| Compound | Symmetry | Case | observed | Theory | Remark | Result |
|---|---|---|---|---|---|---|
| CrGe4 | Im-3m | - | - | GAM | - | formation energy 0.35 eV/atom |
| Sr2Ca4TeS5 | C2 | - | - | DFT-r2SCAN | - | density 3.301 g/cm³; mean distance to the nearest neighbour 2.889 Å; lattice constant a 7.276 Å; lattice constant b 12.59 Å; lattice constant c 7.263 Å; β of the conventional cell 109.5 ° |
| B2Cl3I3 | Pm | at 4.5 GPa | - | r2SCAN+D3(BJ) | - | lowest optical phonon at the zone centre (negative if imaginary) 44.96 cm⁻¹ |
| MoZn2Al | P4/mmm | - | - | PET-OMAD-S (machine-learned potential) | without LO-TO splitting | highest zone-center phonon frequency 337 cm-1 |
| AgLa3O6 | P2/m | - | - | DFT-PBEsol | doubtful | mean electronic relative permittivity 5.806; long-wavelength refractive index (mean over directions) 2.410 |
| open-framework Si (Si24) | - | +0.8% [010] uniaxial strain | unstrained Si (Fd-3m): volume 20.02 Å³/atom (298 K, diffraction) | GFN1-xTB (tight binding) | - | volume 23.8 Å³/atom |
| TaV5Rh2 | P-4m2 | - | - | HSE03+SOC | - | calculated band gap 0.00 eV |
| SrGeS2 | R-3m | - | - | DFT-HSE06 | - | calculated smallest direct gap 2.349 eV |
| AlRbSi | P63/mmc | same cell size and shape as KAlSi | - | DFT-r2SCAN | - | mean distance to the nearest neighbour 2.850 Å; mean distance from the Rb site to its 12 nearest neighbours 3.669 Å |
| AgSbO2 | C2/c | - | - | DFT-PBEsol | doubtful | mean electronic relative permittivity 6.228; long-wavelength refractive index (mean over directions) 2.495 |
| LaVO4 | I41/a | - | LaVO4 (P21/c): volume 13.91 Å³/atom (diffraction) | r2SCAN0 | - | volume 13.3 Å³/atom |
| Cd2ZrO4 | Pbam | on the lattice of Ca2ZrO4 | - | DFT-r2SCAN | - | lowest optical phonon at the zone centre (negative if imaginary) 64.77 cm⁻¹; mean electronic relative permittivity 4.863; long-wavelength refractive index (mean over directions) 2.205 |